First-principles data

Within r2SCAN+rVV10, the AgAu3Bi2 (01-15) surface [R-3m, #166] (remark: perhaps lowered by a distortion) is found to have a surface energy of 0.9 J/m2.

The (150) surface of beta-WB [Cmcm] was studied in r²SCAN, where its electron work function equals 4.7 eV.

Within r2SCAN+rVV10, Cs2TlAlF6 [Fm-3m, #225] is found to have a density of 5.62 g/cm^3, a ΔE vs. competing phases of -20 meV per atom and a cohesive energy (E_coh) of 4.55 eV per atom.

Within HSE06, Sr3Mg2As2Te2 [R-3m, #166] is found to have a calculated E_g of 2.0 eV.

BaThS3 [Cmcm, #63] was studied in r²SCAN, where its net magnetic moment μ equals 0.0 μ_B/atom.

Within r2SCAN+U, orthorhombic yttrium manganite is found to have a B_0 of 172 GPa.

Within r2SCAN+rVV10, Ba3Ca2Bi3 [P63/mcm] is found to have a density of 5.97 g/cm^3, a ΔE vs. competing phases of 56 meV per atom, a cohesive energy (E_coh) of 3.41 eV per atom and a Fermi-level density of states of 0.01 per eV per atom.

Within r2SCAN+U, trirutile-type nickel tantalate is found to have an average volume per atom of 11 Å³/atom. When it is measured, the volume is 11.33 Å³/atom (diffraction).

Within HSE06, Sr6ScAl(BO3)6 [R-3, #148] is found to have a calculated E_g of 6.9 eV.

Within r²SCAN, Li3Ga3SiTe4S4 [P-4, #81] is found to have a calculated direct band gap of 2.47 eV.

ScInAl2O6 [Pna21, #33] was studied in r²SCAN, where its enthalpy of formation equals -3.0 eV per atom.

Co3Ni2Pd [C2/m, #12] was studied in r²SCAN, where its shear modulus G equals 91 GPa and its modulus of elasticity equals 240 GPa.

Within r²SCAN, LiCu3SiTe4 [Pnma, #62] is found to have an enthalpy of formation of -0.2 eV per atom.

CaY6Mn5O18 [P21, #4] was studied in r2SCAN+U, where its average volume per atom equals 12 Å³/atom.

KMgBO3 [P213, #198] was studied in r2SCAN+U, scaled to measurement, where its Mn²⁺ emission energy (r2SCAN+U) equals 1.93 eV.

CoIrGa2 [P4/mmm, #123] was studied in r²SCAN, where its density equals 12.41 g/cm^3, its cohesive energy (E_coh) equals 4.68 eV per atom and its Fermi-level density of states equals 0.198 per eV per atom.

A H_i center in ZnBeTe2 [P-4m2, #115] was studied in r2SCAN+rVV10, against HSE06's band edges, where its position of the defect's donor level below E_CBM equals 1.86 eV, its acceptor ionization energy equals 0.67 eV, its min(E_T − E_V, E_C − E_T) for the deepest defect level equals 0.67 eV and its defect formation energy of interstitial hydrogen in the +1 charge state for E_F at the top of the valence band equals 1.46 eV.

Within r2SCAN+rVV10, LiAlAs4 [F222] is found to have an enthalpy of formation of -0.3 eV per atom.

Ti2CS2 [P-3m1, #164] was studied in r²SCAN, where its enthalpy of formation equals -1.2 eV per atom.

The (100) surface of Hf(SeO3)2 [Pa-3] was studied in r2SCAN+rVV10, where its surface energy equals 0.8 J/m2.

Within HSE06, In4SnSe2S6 [Pmma, #51] is found to have a calculated E_g of 1.6 eV.

Ag2MgSiO4 [Pc, #7] was studied in r2SCAN+rVV10, where its net magnetic moment μ equals 0.0 μ_B/atom.

Within r²SCAN, Y2Co2O7 [Fd-3m, #227] is found to have a maximum magnetic moment on an individual atom of 0.94 μB, a magnetic polarization J of 0.00 T and a lowest energy among non-FM spin configurations, referenced to FM of -9.5 meV per magnetic atom.

A neutral N vacancy in ZnIn2Ga4SnN8 [P-4] (N-rich) was studied in r²SCAN, where its E_f equals 1.1 eV.

Within r²SCAN, Tl12Ru12O41 [P3m1, #156] is found to have a B_0 of 159 GPa.

FeNi2Te [Amm2, #38] was studied in r²SCAN (remark: the magnetic order is undecided), where its net magnetic moment μ equals 0.8 μ_B/atom.

rock-salt SrSe [Fm-3m] (no spin) was studied in r²SCAN, where its density equals 4.48 g/cm^3 and its cohesive energy (E_coh) equals 4.54 eV per atom. Experimentally, SrSe (Fm-3m) has a density of 4.54 g/cm³ and a cohesive energy of 776 kJ/mol, or 4.02 eV per atom (heats of formation).

Rb2Ba4Ti2O9 [I4/m, #87] was studied in HSE06, where its calculated E_g equals 4.8 eV.

zinc metagermanate (ZnGeO3) [C2/c, #15] was studied in r²SCAN, where its calculated direct band gap equals 2.70 eV.

CoAl3O6 [R3, #146] (nonmagnetic calculation) was studied in r²SCAN, where its enthalpy of formation equals -2.8 eV per atom.

Ti2CBi [C2/m, #12] was studied in r2SCAN+rVV10, where its density equals 7.57 g/cm^3, its cohesive energy (E_coh) equals 5.68 eV per atom and its Fermi-level density of states equals 0.393 per eV per atom.

Within r²SCAN, FePd [P4/nmm] is found to have an average volume per atom of 14 Å³/atom.